We ran r²SCAN+D4 on monoclinic Li4(OH)2Se (C2/m) and found that its D_calc is 1.95 g/cm³ and its energy relative to competing phases is 82 meV atom⁻¹. We ran r²SCAN with spin-orbit coupling on tetragonal Be3As2 (I-42d) and found that its r2SCAN spin splitting at the conduction band minimum is 0.000 meV, its r2SCAN Rashba coefficient α_R at the CBM is 0.00 eV Å and its valley splitting at the valence band maximum (r2SCAN) is 0.000 meV. We ran r²SCAN+rVV10 on hexagonal CsPbI3 (P63/mmc) and found that its magnetic moment is 0.00 μB/atom. We ran r²SCAN+rVV10 on orthorhombic PbSn4SiO4(PO4)2 (Iba2) and found that its D_calc is 5.00 g/cm³, its energy relative to competing phases is 21 meV atom⁻¹ and its cohesion energy is 5.22 eV atom⁻¹. We ran HSE on triclinic BiHg2BeF7 (P-1) and found that its theoretical min. direct gap is 4.13 eV, its theoretical energy gap including spin-orbit interaction is 3.90 eV, its D_calc is 6.90 g/cm³ and its energy relative to competing phases is 12 meV atom⁻¹. We ran r²SCAN on rhombohedral InZrS2 (R-3m) and found that its minimum ħω_p over polarizations is 1.32 eV, its total solar absorptance of a smooth, flat surface is 54 %, its −ε′/ε″ (633 nm) is 0.00, its reflectivity at 633 nm is 16 %, its visible light transmittance of a film 10 nm thick is 63 % and its reflectance difference between polarizations at 633 nm is 21 points. We ran PBEsol, quasi-harmonic to first order on triclinic GaSn8Ge (P1) and found that its average linear thermal expansion coefficient from 300 to 1000 K calculated with PBEsol is 6.3 ×10⁻⁶ K⁻¹, its orientationally averaged linear TEC α at T = 300 K (GGA-PBEsol) is 5.9 ×10⁻⁶ K⁻¹, its thermodynamic Gruneisen parameter γ_th from PBEsol at T = 300 K is 0.61 and its (∂P/∂T)_V at 300 K from PBEsol is 0.76 MPa/K. When C15 YFe2 is calculated with GGA-PBE, the D_calc is 6.94 g/cm³, the energy relative to competing phases is -8 meV atom⁻¹, the cohesion energy is 4.74 eV atom⁻¹ and the electronic DOS g(E_F) is 1.19 per eV per atom. We ran r²SCAN+D4 on tetragonal ZnCN2 (I-42d) and found that its closest approach in energy of the top valence band to the next lower band around the VBM is 0.05 eV, its hole effective mass in the lightest direction is 1.04 m₀, its largest principal effective mass of holes is 4.77 m₀ and its energy separation to the next band at the valence band maximum is 0.09 eV. When orthorhombic NaCaNbS4 (Pnma) is calculated with HSE, the theoretical electronic band gap is 3.17 eV. When rhombohedral Cr(SH)S (R3m) is calculated with r²SCAN+rVV10, the D_calc is 3.02 g/cm³, the energy relative to competing phases is 51 meV atom⁻¹ and the cohesion energy is 3.75 eV atom⁻¹. When trigonal Y3Mg3Pt4Au2 (P-3m1) is calculated with r²SCAN, the spectral width of the hyperbolic region is 0.00 eV, the metric chroma (C*) is 23, the perceptual lightness L* is 86, the a* value is -3, the CIE 1976 colour parameter b* is 22 and the minimum ħω_p over polarizations is 6.16 eV. We ran r²SCAN, at 300 K with vibrations on InSn7 (P-43m) and found that its V(300 K) from r2SCAN with phonon contributions is 35.57 Å³ per atom. When hexagonal CaGa2As2 (P63/mmc) is calculated with HSE, the theoretical min. direct gap is 0.73 eV. When Ca2N (R-3m) is calculated with r²SCAN, the D_calc is 2.17 g/cm³, the energy relative to competing phases is -80 meV atom⁻¹, the cohesion energy is 3.88 eV atom⁻¹ and the electronic DOS g(E_F) is 0.26 per eV per atom. We ran HSE on Rb4Na2(O2)3 (Immm) and found that its theoretical electronic band gap is 3.47 eV. We ran HSE on tetragonal AgInGeSe4 (I-4) and found that its theoretical min. direct gap is 1.88 eV. When tetragonal LaGaOI2 (P4/nmm) is calculated with rev-vdW-DF2, the theoretical electronic band gap is 1.71 eV. Experimentally, AgBr (Fm-3m) has a volume of 24.07 Å³/atom (diffraction). When AgBr (Cmcm) is calculated with vdW-DF-cx, the V/N is 22.1 Å³ per atom. When orthorhombic HgZnI4 (Pban) is calculated with HSE, the theoretical electronic band gap is 2.41 eV. We ran r²SCAN on monoclinic SrTaF7 (P21/m) and found that its D_calc is 5.66 g/cm³, its energy relative to competing phases is -102 meV atom⁻¹ and its cohesion energy is 5.60 eV atom⁻¹. When rhombohedral Rb2Na2BeP2 (R-3m) is calculated with r²SCAN, the formation energy per atom is -0.46 eV atom⁻¹. We ran GGA-PBE on tetragonal Nb2Pd2Zn (I4/mmm) and found that its magnetic moment is 0.00 μB/atom. When Ni3PbBiS2 (R-3m) is calculated with r²SCAN, the D_calc is 8.81 g/cm³, the energy relative to competing phases is 39 meV atom⁻¹, the cohesion energy is 3.89 eV atom⁻¹ and the electronic DOS g(E_F) is 0.27 per eV per atom.